First-principles data

At the PET-OMat-S (machine-learned potential) level, Ga5PAs4 (No. 160) (+1% biaxial strain in the (0001) plane) shows a volume of 23.6 Å³ per atom. At the DFT-PBE level, RbAgO (I4/mmm) (-1% biaxial strain in the (001) plane) (remark: doubtful) shows a hole mass (harmonic mean over directions) of 3.567 m_e. At the PW91 level, Fe2PtCo (Pmmm) (remark: doubtful: it includes the strain energy of another functional's geometry) shows a formation energy of -0.09 eV per atom. At the DFT-PBEsol level, K6Si2O7 (No. 14) (+0.8% uniaxial strain along [010]) shows an energy relative to the unstrained cell of 0.215 meV/atom and a uniaxial stress, positive in tension of 0.490 GPa. According to DFT-PBEsol, PtPdCo2Ge4 (Pm) has a density of states within about 0.2 eV of the Fermi level of 0.332 states/eV per atom. At the MACE-MPA-0 (machine-learned potential) level, cubic NbCaO3 shows a volume of 13.2 Å³ per atom. According to DFT-PBEsol, rock salt HfN (No. 225) has a longitudinal speed of sound in a polycrystal of 6.062 km/s, a transverse speed of sound in a polycrystal of 3.458 km/s and an elastic Debye temperature of 509.7 K. In the lab, HfN (Fm-3m) shows a Debye temperature of 421 K (B1, calorimetric, computed per mole of metal atoms, not per mole of all atoms, low-temperature specific heat). According to DFT-PBE, Ca3GeN (No. 221) has a Drude plasma energy (mean over directions) of 2.798 eV, a resistivity times mean free path, ρλ (mean over directions) of 19.19 10⁻¹⁶ Ω m², a Poisson's ratio (Hill average) of 0.223, a longitudinal speed of sound in a polycrystal of 5.880 km/s, a transverse speed of sound in a polycrystal of 3.509 km/s and an elastic Debye temperature of 410.0 K. According to DFT-PBE, InAg2Au (No. 156) (-1.2% biaxial strain in the (11-20) plane) has a volume of 19.4 Å³ per atom. At the DFT-PBE level, 8H-SiC (No. 186) (-0.5% uniaxial strain along [1-100]) shows a volume of 10.5 Å³ per atom. When unstrained SiC (8-layer polytype, P63mc) is measured, the volume is 10.34 Å³/atom (diffraction). At the DFT-PBEsol level, SnAl2BaO6 (No. 155) (remark: doubtful: the gap is so narrow that the bands may be inverted) shows a hole mass (harmonic mean over directions) of 1.082 m_e. According to SevenNet-l3i5 (machine-learned potential), AlLuGa2O6 (No. 146) (-1% uniaxial strain along [0001]) has a volume of 10.4 Å³ per atom. At the DFT-PBEsol level, bcc Ta shows an elastic constant C44 of 77.12 GPa, a Drude plasma energy (mean over directions) of 9.114 eV, a resistivity times mean free path, ρλ (mean over directions) of 4.117 10⁻¹⁶ Ω m², a Poisson's ratio (Hill average) of 0.349, a longitudinal speed of sound in a polycrystal of 4.225 km/s and a transverse speed of sound in a polycrystal of 2.035 km/s. In the lab, Ta (Im-3m) shows a C44 of 82.6 GPa (cubic, single crystal, 298 K), a plasma energy of 6.2 eV, a Poisson's ratio of 0.35 (annealed), a longitudinal speed of sound of 4100 m/s (bcc) and a transverse speed of sound of 2.03 km/s. At the MACE-MPA-0 (machine-learned potential) level, Al2NiCo (No. 156) shows an elastic constant C44 of 55.98 GPa. According to rigid-ion Morse (force field), NiAs-type BaO (+0.5% biaxial strain in the (0001) plane) has an energy relative to the unstrained cell of 0.340 meV/atom and a mean in-plane stress, positive in tension of 0.516 GPa. According to DFT-PBEsol, Sb3AsSe3 (No. 160) has a volume of 29.2 Å³ per atom. According to PET-MAD-S 1.6 (machine-learned potential), MoHfN2 (No. 187) has a volume of 10.6 Å³ per atom. At the rSCAN level, In3PdNi2 (No. 65) (+3% biaxial strain in the (001) plane) shows a volume of 18.9 Å³ per atom. At the PET-MAD-S 1.6 (machine-learned potential) level, CSi5 (No. 156) shows an elastic constant C44 of 60.76 GPa, a Poisson's ratio (Hill average) of 0.251, a Vickers hardness (empirical estimate) of 9.522 GPa, a longitudinal speed of sound in a polycrystal of 8.653 km/s, a transverse speed of sound in a polycrystal of 4.990 km/s and an elastic Debye temperature of 645.9 K. According to DFT-PBEsol, AgNa3S2 (No. 72) has a lowest optical phonon at the zone centre (negative if imaginary) of 21.50 cm⁻¹, a mean electronic relative permittivity of 4.179 and a long-wavelength refractive index (mean over directions) of 2.044. At the hybrid DFT (HSE06) level, a sheet of ScSb3Se2Te4 (+2.4% uniaxial strain in its plane, at right angles to a shortest lattice vector) (remark: doubtful) shows an electron affinity of 4.03 eV. According to DFT-PBEsol, ZnNi3O4 (No. 223) (remark: doubtful: it includes the strain energy of another functional's geometry) has a formation energy of -0.96 eV per atom. According to DFT-PBE, anatase HfO2 (I41/amd) has a volume of 14.3 Å³ per atom. In experiments on HfO2 (P21/c), the volume is 11.53 Å³/atom (diffraction). At the DFT-PBEsol level, Ga2Ag (No. 139) shows a volume of 17.1 Å³ per atom.